Simulation summary

Calculations on KGaOS (space group Pmc21) with r2SCAN meta-GGA yield an electron mass (along a) of 0.22 m_e, an electron mass (along b) of 0.41 m_e and an electron mass (along c) of 0.48 m_e.
With r²SCAN+rVV10, we obtain for silver telluride (space group No. 164) a shear modulus of 9.7 GPa, a Young's modulus of 26.9 GPa, a Poisson ratio of 0.39, a density of 8.07 g/cm³, a hydrostatic bulk modulus of 32.5 GPa and a universal anisotropy index of 17. Experimentally, Ag2Te (hessite, P21/c) has a density of 8.405 g/cm³ (X-ray density). Experimentally, Ag2Te (monoclinic beta-Ag2Te, P21/c) has a bulk modulus of 66.48 GPa (powder, 300 K, high-pressure XRD).
Calculations on KSnH (space group No. 11) with HSE06 hybrid DFT yield a calculated least direct gap of 0.89 eV, a calculated band gap with spin-orbit coupling of 0.85 eV and a calculated least direct gap with spin-orbit coupling of 0.85 eV.
Calculations on Zr3NiRh2Al3 (space group P-62m) with r2SCAN meta-GGA yield a bulk modulus of 156 GPa.
Calculations on In3Te (space group No. 123) with r²SCAN+rVV10 yield a permittivity at 633 nm (ε1) of -19 and a permittivity at 633 nm (ε2) of 35.
Calculations on Sc4RuRh3 (space group No. 47) with r2SCAN meta-GGA yield an absorption of a small sphere in water (400 to 700 nm) of 20 μm²/μm³ and an absorption of a small sphere in water (700 to 1350 nm) of 5.3 μm²/μm³.
Calculations on Zr6SnO2F22 (space group P63mc) with r2SCAN meta-GGA yield an electron density of states mass of 24 m_e, an effective density of conduction states at 300 K of 2.9e+21 per cm³, a distance to the next conduction band of 0.00 eV, a hole mass of 21 m_e, a hole density of states mass of 20 m_e and an effective density of valence states at 300 K of 2.3e+21 per cm³.
Calculations on FrK4F5 (space group No. 12) with r2SCAN meta-GGA yield a formation energy of -2.87 eV/atom.